Calculated properties

Task: estimate the GGA-PBEsol result for In5Zn [C2/m].
Answer: mean atomic volume 23.8 Å³ per atom

Q: What does GGA-PBEsol give for Mg₂CdZnO₄ [R3̄m] (+1% [0001] uniaxial strain)?
A: The mean atomic volume is 10.4 Å³ per atom.

Q: What does GGA-PBEsol give for indium niobate (InNbO₄) [F4̄3m]?
A: The mean atomic volume is 29.3 Å³ per atom.
As measured, InNbO4 (P2/c) has a volume of 11.96 Å³/atom (diffraction).

Q: What does GGA-PBEsol give for Mg2Hg2S3Te [Cmmm]?
A: The mean atomic volume is 21.1 Å³ per atom.

Task: estimate the GGA-PBEsol result for SrLaPSe [R3m] (+1.6% biaxial strain in the (0001) plane).
Answer: mean atomic volume 28.9 Å³ per atom

Task: estimate the PET-OMat-S (machine-learned potential) result for TaNbAl [I4mm].
Answer: mean atomic volume 17.6 Å³ per atom

Task: estimate the SevenNet-l3i5 (machine-learned potential) result for RbHgScF6 [P312].
Answer: mean atomic volume 20.2 Å³ per atom

Task: estimate the BEEF-vdW result for Hf₄AgC₂S [P6̄m2].
Answer: mean atomic volume 16.0 Å³ per atom

Q: What does optB88-vdW give for Zn₄O₃S [I4̄2m] (P = 4 GPa)?
A: The mean atomic volume is 13.6 Å³ per atom.

Q: What does PET-MAD-S 1.6 (machine-learned potential) give for HfPt₂ [I4/mmm]?
A: The mean atomic volume is 17.2 Å³ per atom.

Task: estimate the HSE06 result for aluminum phosphide (AlP) [I4/m] (P = 1 GPa) (remark: doubtful: the cell isn't fully relaxed).
Answer: mean atomic volume 16.7 Å³ per atom

Q: What does HSE06 give for PtLi₂Cu₄ [I4/mmm]?
A: The mean atomic volume is 14.0 Å³ per atom.